crystal	space group	system	method	remark	result	lab value
Sc2GaAl2Sb5	P1	Cm order with 42% unlike pairs	GGA-PBEsol	-	total energy with respect to the Imm2-ordered phase 2.467 meV atom⁻¹	-
silver tantalum niobium oxide Ag₂TaNbO₆	No. 146	+1.5% biaxial strain in the (0001) plane	GGA-PBEsol	-	(0001) out-of-plane strain -1.636 %	-
Mg3Ir	P63/mmc	-	GGA-PBEsol	-	density of states N(E) averaged over approximately EF ± 0.2 eV 0.375 states/eV per atom	-
MgCu2	Fd-3m	-	r²SCAN	-	density of states N(E) averaged over approximately EF ± 0.2 eV 0.398 states/eV per atom	-
vanadium iron cadmium oxide V₃Fe₈CdO₁₆	No. 25	-	PBE+U	-	magnetic moment per atom 0.11 Bohr magnetons per atom	-
alpha-Rh₂O₃	-	+2% biaxial strain in the (0001) plane	GGA-PBEsol	-	cell volume per atom 10.6 Å^3/atom	-
strontium lead telluride SrPbTe₂	No. 166	-	SevenNet-0 (machine-learned potential)	-	heat of formation -1.08 eV atom⁻¹	-
lanthanum yttrium aluminum oxide LaYAl₂O₆	No. 123	-	MACE-MPA-0 (machine-learned potential)	-	minimum optical phonon frequency ω_min at the Γ point (imaginary modes negative) -62.90 cm^-1	-
beta-tridymite SiO₂	-	-1% biaxial strain in the (11-20) plane	GGA-PBE	-	(112̄0) out-of-plane strain 1.001 %	-
In₂BSb₃	No. 44	+2.4% uniaxial strain along [001]	GGA-PBEsol	-	cell volume per atom 28.3 Å^3/atom	-
hexagonal CdSe	-	started as wurtzite	PET-MAD-S 1.6 (machine-learned potential)	-	cell volume per atom 28.8 Å^3/atom	volume = 28.05 Å³/atom (diffraction)
TiMoN2	P-6	+0.8% biaxial strain in the (0001) plane	PET-OMat-S (machine-learned potential)	-	cell volume per atom 10.7 Å^3/atom	-
PbZnSeTe	No. 160	-	MACE-MPA-0 (machine-learned potential)	-	cell volume per atom 30.7 Å^3/atom	-
potassium scandium hafnium oxide KScHf₂O₆	No. 38	-	MACE-MPA-0 (machine-learned potential)	-	cell volume per atom 14.1 Å^3/atom	-
Fe-Co-Ni compound Fe₈Co₇Ni	No. 123	-1% biaxial strain in the (001) plane	GGA-PBE	-	length of lattice vector a 2.818 angstrom; c-axis length 22.98 angstrom; ρ 8.354 g/cm3; average distance from each atom to its closest neighbor 2.454 angstrom; minimum first-shell coordination distance d_min of Co 2.446 angstrom; first-shell Co bond distance (max.) 2.456 angstrom	-
wurtzite ZnS	P63mc	started as wurtzite	r²SCAN	-	energy difference ΔE with respect to the P63mc phase 2.01 meV atom⁻¹	-
indium gallium aluminum antimonide In₂GaAl₂Sb₅	No. 160	-	PBE+D3	-	heat of formation -0.14 eV atom⁻¹	-
gallium aluminum nitride GaAlN₂	No. 160	+1.5% uniaxial strain along [11-20], other dimensions held	GGA-PBEsol	-	E_strain 2.817 meV atom⁻¹; longitudinal stress in uniaxial tension (+) or compression (−) 5.581 GPa	-
YSi2NbO8	I-4m2	-	GGA-PBE	doubtful	harmonic average of the effective mass of holes over crystal directions 2.514 m_e	-
Pb₂SbBr	No. 156	+0.75% biaxial strain in the (0001) plane	GLLB-SC	-	calculated bandgap 0.75 eV	-
body-centered tetragonal In	-	-	MACE-MPA-0 (machine-learned potential)	doubtful	cell volume per atom 27.2 Å^3/atom	volume = 26.14 Å³/atom (diffraction)
sodium silver arsenide NaAgAs	No. 194	-	PET-MAD-S 1.6 (machine-learned potential)	-	heat of formation -0.21 eV atom⁻¹	-
hafnium titanium germanide HfTiGe₂	No. 38	-	GGA-PBEsol	-	heat of formation -0.53 eV atom⁻¹	-
α-ZrSi	-	+0.75% biaxial strain in the (010) plane	GGA-PBE	-	length of lattice vector a 7.070 angstrom; lattice constant b 3.782 angstrom; c-axis length 5.362 angstrom; ρ 5.526 g/cm3; average distance from each atom to its closest neighbor 2.612 angstrom; minimum first-shell coordination distance d_min of Si 2.477 angstrom	ZrSi (Pnma): a = 6.993, b = 3.784, c = 5.3 Å (powder, Debye-Scherrer XRD, on the paper's own axes); unstrained ZrSi (FeB type, Pnma): density = 5.65 g/cm³ (x-ray)